{"compound": "V3Cr5", "space_group": "P4/mmm", "method": "AM05", "computed energy gap [eV]": 0.00}
{"compound": "MgLu3Y2", "space_group": "P4/mmm", "method": "PBEsol", "computed energy gap [eV]": 0.00}
{"compound": "ZrSnS2Se2", "space_group": "C2/m", "method": "HISS", "computed energy gap [eV]": 1.06}
{"compound": "B3 beryllium selenide", "method": "PBE0-1/3", "computed energy gap [eV]": 4.70, "lab value": "band gap = 4.2 eV"}
{"compound": "SrHfV2O8", "space_group": "P-3m1", "method": "DD-r2SCANH", "computed energy gap [eV]": 5.91}
{"compound": "NiAuIn", "space_group": "Imma", "system": "[010] axis strained by +3%, remaining dimensions unchanged", "method": "HISS+SOC", "computed energy gap [eV]": 0.00}
{"compound": "Sc4AsS3", "space_group": "I4/mmm", "method": "HSE12", "computed energy gap [eV]": 0.00}
{"compound": "Sb2S2Se", "space_group": "R-3m", "system": "at a pressure of 4.5 GPa", "method": "r2SCAN+rVV10", "computed energy gap [eV]": 0.26, "lab value": "Sb2S2Se (alloy, Pnma): band gap = 1.42 eV (film, optical transmission)"}
{"compound": "Cu2Sb-type manganese aluminum germanide", "space_group": "P4/nmm", "system": "at a pressure of 5 GPa", "method": "HSE06", "computed energy gap [eV]": 0.00, "lab value": "MnAlGe (P4/nmm) at ambient pressure: band gap = 0 eV (metallic, no gap)"}
{"compound": "ZnReO3", "space_group": "R-3", "system": "in the ZnMnO3 lattice", "method": "evGW@r2SCAN", "remark": "doubtful", "computed energy gap [eV]": 0.46}
{"compound": "Ag2ScAlO4", "space_group": "P-3m1", "system": "1:1 superlattice", "method": "PBEsol", "computed energy gap [eV]": 1.63}
{"compound": "MoAl4", "space_group": "I4/m", "method": "HISS+SOC", "computed energy gap [eV]": 0.00}
{"compound": "Be2SSe", "space_group": "P-4m2", "system": "+1.6% uniaxial strain along [110], other dimensions held", "method": "r2SCAN0", "computed energy gap [eV]": 4.42}
{"compound": "Zr4V3CrGe4", "space_group": "C2/m", "system": "at 10 GPa", "method": "optPBE-vdW", "computed energy gap [eV]": 0.00}
{"compound": "Ta2WSnSe8", "space_group": "P3m1", "method": "v2-sregTM", "computed energy gap [eV]": 0.00}
{"compound": "HgCdSn2Se4", "space_group": "C2/m", "method": "HSE06", "remark": "doubtful: the result may owe much to the strain of another method's geometry", "computed energy gap [eV]": 0.41}
{"compound": "δ-gallia", "system": "at a pressure of 6 GPa", "method": "optB88-vdW", "computed energy gap [eV]": 2.82, "lab value": "Ga2O3 (monoclinic, C2/m) at ambient pressure: band gap = 4.9 eV"}
{"compound": "Sc6Pd3LiAg2", "space_group": "Immm", "method": "HSE06", "computed energy gap [eV]": 0.00}
{"compound": "RbNa2P", "space_group": "R-3m", "method": "r2SCAN+D3(BJ)", "computed energy gap [eV]": 0.55}
{"compound": "NaScCdH6", "space_group": "P-6", "method": "MGGAC", "computed energy gap [eV]": 2.96}
{"compound": "In2AlN3", "space_group": "P-3m1", "system": "-2.4% (0001) biaxial strain, out-of-plane dimension fixed", "method": "LDA", "computed energy gap [eV]": 1.37}
{"compound": "BaMg2O3", "space_group": "Immm", "system": "at a pressure of 4 GPa", "method": "HSE06", "computed energy gap [eV]": 4.74}
{"compound": "ordered Zr0.5Ti0.5Al3", "space_group": "P4/mmm", "method": "PBEsol+SOC", "computed energy gap [eV]": 0.00}
{"compound": "ordered K0.5Na0.5C", "space_group": "Pmmn", "method": "HSE06", "computed energy gap [eV]": 5.32}